Within HSE06, Cu2BeO3 (I-4m2) is found to have a formation enthalpy of -1.40 eV atom⁻¹.
Within r²SCAN, Ba₃CS (I4₁/amd) is found to have a formation enthalpy of -0.93 eV atom⁻¹.
VCr2C (Cmcm) was studied in r²SCAN, where its net magnetization equals 0.00 μ_B/atom.
Measurements on MgSe (zinc blende, F-43m) find a band gap of 4.05 eV (300 K). Measurements on MgSe (zincblende, F-43m) find a band gap of 4.0 eV. MgSe (I4̄3d) was studied in HSE06, where its calculated Eg (direct) equals 2.98 eV and its calculated fundamental gap including spin–orbit effects equals 2.89 eV.
SrNi₅P₃ (Cmcm) was studied in r2SCAN+DMFT at 600 K with a fixed double counting, where its magnetic-ion PDOS normalized to the total DOS at the poorer DMFT gap edge (0 when the gap is absent or determined by a wide band) equals 0.00 %.
ZrAuIn (F4̄3m) was studied in r²SCAN, where its ρ_calc equals 9.89 g cm⁻³ and its E_coh equals 4.45 eV atom⁻¹.
Ga₃Se₄ (P2/m) was studied in r2SCAN+rVV10, where its formation enthalpy equals -0.66 eV atom⁻¹.
Within DFT (HSE06), Ba₂SrY₂Cu₂PtO₁₀ (C2/m) is found to have a HSE06 generalized Kohn–Sham gap underlying the G₀W₀ calculation of 3.55 eV.
As measured, FeAl2O4 (Fd-3m) has a shear modulus of 84.5 GPa (single crystal, MHz ultrasonics). Within r2SCAN+U+rVV10, FeAl₂O₄ (I4₁/amd) is found to have a shear modulus of elasticity of 85.3 GPa and a modulus of elasticity in tension of 225 GPa.
Within r²SCAN, LaAuSn (P6₃mc) is found to have a ρ_calc of 9.53 g cm⁻³, an energy above the convex hull of competing phases of -80 meV/atom, an E_coh of 4.49 eV atom⁻¹ and a DOS at EF of 0.11 per eV per atom.
Within r2SCAN+rVV10, Sr₂TaP₂ (Pnma) is found to have a formation enthalpy of -1.06 eV atom⁻¹.
BiCuTiO₄ (P2₁) was studied in r2SCAN+rVV10, where its formation enthalpy equals -1.90 eV atom⁻¹.
Within r2SCAN+U, Cs₄Li₂Cu₄CoAlF₂₄ (P2/m) is found to have a formation enthalpy of -2.49 eV atom⁻¹.
Within r2SCAN+rVV10, CdAl₂SnAs₄ (Pmn2₁) is found to have a ρ_calc of 4.83 g cm⁻³, an energy above the convex hull of competing phases of 16 meV/atom and an E_coh of 3.44 eV atom⁻¹.
Within r²SCAN, Mn₂Co₃Ir (C2/m) (no spin) is found to have a ρ_calc of 12.23 g cm⁻³, an E_coh of 4.29 eV atom⁻¹ and a DOS at EF of 1.13 per eV per atom.
Within r2SCAN+U, CrP₂O₇ (P2₁) is found to have a volume per atom of 12.4 A^3/atom.
Within r²SCAN, SrNbWO6 (Pnma) is found to have a formation enthalpy of -2.83 eV atom⁻¹.
cubic CaZrF₆ (Fm3̄m) was studied in HSE06, where its calculated Eg (direct) equals 9.25 eV.
Within r2SCAN+U, BaNiInO₄ (P3) (remark: the magnetic order is undecided) is found to have a max. atomic moment of 1.53 μ_B, a saturation magnetization of 0.13 T, a magnitude of the spin polarisation P at the Fermi energy of 100 % and an energetic preference for ferromagnetism over the lowest-lying alternative ordering of 1 meV per magnetic atom.
Li₂Co₂Rh₂Ga₅ (Cmcm) was studied in PBEsol, where its ρ_calc equals 8.10 g cm⁻³, its energy above the convex hull of competing phases equals 50 meV/atom and its DOS at EF equals 0.49 per eV per atom.
Within HSE06+D3, Ag₂RhSiSe₅ (P2₁/m) is found to have a calculated energy gap of 1.58 eV.
VMoF₇ (Imma) was studied in r2SCAN+U, where its formation enthalpy equals -2.88 eV atom⁻¹.
Within PBEsol+DMFT at 600 K with a fixed double counting, paramagnetic, Ti₂GeN (P6₃/mmc) is found to have a paramagnetic DMFT band gap of 0.0 eV, a mass enhancement m*/m from DFT+DMFT of 1.17, a DMFT-calculated electronic heat capacity coefficient per f.u. of 5.8 mJ/(mol K²), a largest unscreened (instantaneous) local moment along one axis within DMFT of 1.56 μ_B and a maximum persistent local magnetic moment along one axis in the paramagnetic state (DMFT) of 0.10 μ_B.
ScGaAl₂O₆ (Pna2₁) was studied in r²SCAN, where its calculated Eg (direct) equals 5.17 eV.
Within r2SCAN+rVV10, ScCoNi₃As₄ (Pmm2) is found to have a max. atomic moment of 2.06 μ_B and a magnitude of the spin polarisation P at the Fermi energy of 15 %.
As measured, Cr3Te4 (C2/m) has a bulk modulus of 43 GPa (powder, synchrotron XRD in diamond anvil cell to 30 GPa). Cr3Te4 (C2/m) was studied in r²SCAN, where its bulk modulus K equals 53 GPa.
Within G0W0 with the Bethe-Salpeter equation (from r2SCAN), MgB₂O₄ (C2/c) is found to have a lowest direct excitonic transition energy from G₀W₀ and the Bethe–Salpeter equation of 9.93 eV and a calculated exciton binding energy included in the optical gap of 0.80 eV.
Within r2SCAN+U+rVV10, FeSeF₇ (P3̄m1) (remark: the magnetic order is undecided) is found to have a max. atomic moment of 4.01 μ_B, a saturation magnetization of 0.15 T and an energetic preference for ferromagnetism over the lowest-lying alternative ordering of -61 meV per magnetic atom.
ZnGeAsP (I2₁2₁2₁) was studied in r2SCAN+rVV10, where its shear modulus of elasticity equals 49 GPa and its modulus of elasticity in tension equals 123 GPa.
Within r2SCAN+rVV10, MgNi₄As₃ (Imm2) is found to have a volume per atom of 14.0 A^3/atom.
Within r²SCAN, Ca₅Pd₃N₅ (P4/mmm) is found to have a volume per atom of 16.0 A^3/atom.
YZn₃GaBi₄ (P1) was studied in r2SCAN+rVV10, where its ρ_calc equals 8.51 g cm⁻³, its energy above the convex hull of competing phases equals 58 meV/atom, its E_coh equals 2.74 eV atom⁻¹ and its DOS at EF equals 0.17 per eV per atom.